{"compound": "monoclinic Sc₄SiGeTe₂", "space_group": "P2/m, No. 10", "method": "MACE-MPA-0 (machine-learned potential)", "compression modulus [GPa]": 68}
{"compound": "hexagonal chromium diphosphide", "space_group": "P6̄m2, No. 187", "method": "LDA", "compression modulus [GPa]": 156}
{"compound": "tetragonal Ru₄W₄Ta", "space_group": "I4/mmm, No. 139", "method": "SevenNet-0 (machine-learned potential)", "compression modulus [GPa]": 301}
{"compound": "tetragonal AlTlAgKS₄", "space_group": "I4̄, No. 82", "method": "PET-OMat-S (machine-learned potential)", "compression modulus [GPa]": 39}
{"compound": "WCo5PtAl", "space_group": "Amm2", "method": "MACE-MPA-0 (machine-learned potential)", "compression modulus [GPa]": 230}
{"compound": "PuTe", "space_group": "Pm-3m", "method": "SevenNet-l3i5 (machine-learned potential)", "compression modulus [GPa]": 67, "lab value": "PuTe (Fm-3m): bulk modulus 34 GPa (high-pressure X-ray diffraction)"}
{"compound": "tetragonal Al₂NiIr₂MnHf₂", "space_group": "P4̄m2, No. 115", "method": "PET-OMat-S (machine-learned potential)", "compression modulus [GPa]": 183}
{"compound": "orthorhombic Pt₂PdSrO₆", "space_group": "Cmmm, No. 65", "method": "PBEsol", "compression modulus [GPa]": 193}